First-principles data

| formula | symmetry | case | theory | remark | result | experiment |
|---|---|---|---|---|---|---|
| tantalum(IV) selenide | P6_3/mmc, no. 194 | 2D form, layer count 5 | PBE+D3(BJ) | - | electronic density of states at the Fermi level N(E_F) 0.914 states/eV per atom | - |
| RhCo | Amm2, no. 38 | (010) surface plane, 7.4 Å thick | PBEsol | - | electronic density of states at the Fermi level N(E_F) 1.547 states/eV per atom; spin polarization near the Fermi level -31.73 %; largest local magnetic moment (spin contribution) 1.922 Bohr magnetons | - |
| TlGaTeS | R3m | sheet, 4 layers | LDA | - | electronic density of states at the Fermi level N(E_F) 0.251 states/eV per atom | - |
| nickel | - | - | LDA | - | electronic density of states at the Fermi level N(E_F) 1.808 states/eV per atom; average electron speed at the Fermi level 2.784 10⁵ m/s; spin polarization near the Fermi level -81.01 %; largest local magnetic moment (spin contribution) 0.651 Bohr magnetons | ordered moment = 0.62 μB (for Ni, neutron scattering) |
| Ni2GeSi | P21/m | (001) surface, 17.3 Å film | r2SCAN | - | electronic density of states at the Fermi level N(E_F) 0.314 states/eV per atom | - |
| PtCdPb | P4/nmm, no. 129 | - | PW91 | doubtful: the k-mesh, or the interpolation on it, may be too coarse | electronic density of states at the Fermi level N(E_F) 0.429 states/eV per atom | - |
| W | Im-3m | - | RPBE | - | electronic density of states at the Fermi level N(E_F) 0.409 states/eV per atom; average electron speed at the Fermi level 8.120 10⁵ m/s | - |
| PtNiGeSi | - | (010) film, about 12 Å thick | WC | - | electronic density of states at the Fermi level N(E_F) 0.527 states/eV per atom | - |